DFT results

With DFT (PBE), we obtain for chromium iron nickel phosphide (CrFeNi2P2) (P-62m, hexagonal) (+3% biaxial strain in the (0001) plane) a net magnetization of 0.70 Bohr magnetons per atom.

Calculations on gallium indium nitride (Ga2InN3) (P-3m1, trigonal) with DFT (PBEsol) yield a formation energy from the elements of 0.00 eV atom⁻¹.

With DFT (PBE), we obtain for TaNbMo (P3m1) a ρ_calc of 11.86 g cm⁻³, an average nearest-neighbor distance of 2.780 Å, a lattice parameter a of 4.552 Å, a lattice parameter c of 2.885 Å and a mean Nb-site bond distance (CN = 8) of 2.825 Å.

With DFT (r2SCAN), we obtain for niobium tungsten silicide (NbW2Si6) (C222, orthorhombic) (+1% uniaxial strain along [100]) a density of states within about 0.2 eV of the Fermi energy of 0.230 states/eV per atom, a strain energy per atom of 1.646 meV atom⁻¹ and a uniaxial stress (tension positive) of 3.733 GPa.

With DFT (PBEsol), we obtain for Pb3MgS4 (R-3m) (remark: doubtful: the gap is so narrow that the bands may be inverted) an electron effective mass m* of 0.26 m_e.

With PET-OMAD-S (machine-learned potential), we obtain for hcp Mg (P63/mmc) an atomic volume of 22.4 Å³/atom. As measured, it has a volume of 23.24 Å³/atom (diffraction).

With optB86b-vdW, we obtain for L12 PtNi3 an atomic volume of 11.9 Å³/atom.

Calculations on NbW3 (Cmmm) with PW91 yield an atomic volume of 16.6 Å³/atom.

Calculations on titanium tantalum carbide (TiTaC2) (Pmmn, orthorhombic) (+4.5% shear strain between [001] and [100]) with PET-MAD-S 1.6 (machine-learned potential) (remark: without LO-TO splitting) yield a top zone-centre optical mode of 681 cm⁻¹.

With DFT (PBE), we obtain for the Fe-Ni-Cu-Al compound FeNi3CuAl3 (P4mm, tetragonal) an atomic volume of 11.8 Å³/atom.

With DFT (PBE), we obtain for scandium indium nitride (ScInN2) (R-3m, rhombohedral) (remark: doubtful: it includes the strain energy of another functional's geometry) a formation energy from the elements of -0.76 eV atom⁻¹.

With DFT (PBE), we obtain for the Ti-Nb-Ru-Al compound TiNbRu4Al2 (R-3m, rhombohedral) (+0.5% biaxial strain in the (0001) plane) a density of states within about 0.2 eV of the Fermi energy of 0.567 states/eV per atom, a strain energy per atom of 0.853 meV atom⁻¹ and an average in-plane normal stress (+ tensile, − compressive) of 1.835 GPa.